First-principles data

compound  space group  case  observed  theory  remark  highest zone-center phonon frequency [cm⁻¹]
wurtzite InSb  -  -1.5% [11̄00] uniaxial strain  unstrained InSb (zincblende, F-43m): highest zone-centre phonon = 179.6 cm⁻¹ (300 K, polarized micro-Raman)  PET-OMAD-S (machine-learned potential)  without LO-TO splitting  175
ordered Ge₀.₂₅Si₀.₇₅  P3m1, no. 156  (101̄0)-plane biaxial strain: -1%  Ge0.25Si0.75 (diamond-type random alloy, Fd-3m): highest zone-centre phonon = 502 cm⁻¹ (film, 300 K, Raman scattering)  SevenNet-0 (machine-learned potential)  without LO-TO splitting  398
chalcopyrite AgGaSe₂  -  (001)-plane biaxial strain: -3.6%, cell clamped out of plane  unstrained AgGaSe2 (I-42d): highest zone-centre phonon = 252 cm⁻¹ (by infrared spectroscopy)  CHGNet 0.3.0 (machine-learned potential)  without LO-TO splitting  190
Se₃SnTeZr  -  nanosheet, +3% equibiaxial in-plane strain  -  DFT-PBEsol  without LO-TO splitting  238